Calculated properties

Crystal & Symmetry & Case & Theory & Result & measured \\
\hline
Sn3SiO8 & P-4m2 & at 2.5 GPa & HSE12s & calculated minimum direct band gap 4.410 eV & - \\
Be6S5O & P31m & +0.8% biaxial strain in the (0001) plane & HSE06 hybrid DFT & calculated minimum direct band gap 4.876 eV & - \\
orthorhombic Ta₂O₅ & Cmmm, #65 & - & DD-RSH-CAM+SOC & calculated minimum direct band gap 5.335 eV & Ta2O5 (Amm2): band gap = 4.0 eV (powder, diffuse reflectance) \\
hexagonal Zr₂N₂Se & P6₃/mmc, #194 & biaxial ε_∥ = -1%, (0001) plane & v2-sregTM & calculated minimum direct band gap 1.719 eV & - \\
tetragonal Sn₂PtFeNb₂ & I4̄2d, #122 & biaxial ε_∥ = -1.5%, (100) plane & r2SCANh & calculated minimum direct band gap 1.298 eV; strain energy 8.313 meV per atom; average in-plane stress (tensile positive) -4.816 GPa & - \\
rhombohedral HfSc₂MgO₆ & R3, #146 & - & mBEEF & calculated minimum direct band gap 5.188 eV & - \\
tetragonal Ag₄NaCl₅ & I4/mmm, #139 & uniaxially strained by +0.75% along [001] & HSE06 hybrid DFT & calculated minimum direct band gap 3.934 eV; strain energy 0.114 meV per atom; uniaxial tensile stress (negative in compression) 0.222 GPa & - \\
BaCa3Te4 & P4/mmm & - & PBE0+SOC & calculated minimum direct band gap 2.557 eV & - \\
tetragonal HgAg₂O₄ & I4₁/a, #88 & - & DFT (PBEsol) & calculated minimum direct band gap 0.835 eV & - \\
orthorhombic PbSn₂SiO₈ & Cmm2, #35 & with the lattice vectors of Sn₂GeSiO₈ & HSE06 hybrid DFT & calculated minimum direct band gap 3.375 eV & - \\
cubic AgBa₂Sb & Fm3̄m, #225 & - & HSEsol & calculated minimum direct band gap 0.901 eV & - \\
In2CdF4 & I4/mmm & +3.6% biaxial strain in the (001) plane & r2SCAN+rVV10 & calculated minimum direct band gap 1.306 eV & - \\